Calculated properties

compound; symmetry; case; theory; V/N [Å³ per atom]; experiment
ZrSn2S5Se; P3m1; -0.8% biaxial strain in the (0001) plane; HSE06+D3(BJ); 21.8; -
ordered BaSn0.5Ge0.5; Amm2; -; PBEsol+D3(BJ); 33.4; -
PbSn2ZnSe4; Cm; -; DFT (PBEsol); 26.7; -
CdZnSn2SbP3; P1; at 8 GPa; DFT (PBEsol); 23.1; -
Li2GaF5; P4/mmm; -; r2SCAN+SOC; 13.5; -
AlVO4; F-43m; -; LDA+U; 21.0; -
HfTiTa8Mo2; P-1; -; DFT (PBEsol); 17.4; -
NiCu3Al2; P-3m1; -; vdW-DF-cx; 12.5; -
In2AsAlSb4; Pm; -; TM; 31.7; -
LaInO3; P63/mmc; at 4 GPa; SevenNet-0 (machine-learned potential); 15.6; LaInO3 (Pnma) at ambient pressure: volume = 13.97 Å³/atom (295 K, diffraction)
NbZr2C; Cmcm; -; HSE06 hybrid DFT; 16.6; -
AgRhPbS4; Imma; -; PET-OMAD-S (machine-learned potential); 20.6; -
ordered Ge0.375Si0.625; I-42m; -; r2SCAN meta-GGA; 21.0; -
Hf2Mo; Cmcm; -; HSEsol+SOC; 19.4; -
Ba2FeO3; Immm; -; r2SCAN-L; 17.1; -
Ru5Ge; P-3m1; -; DFT-LDA; 13.5; -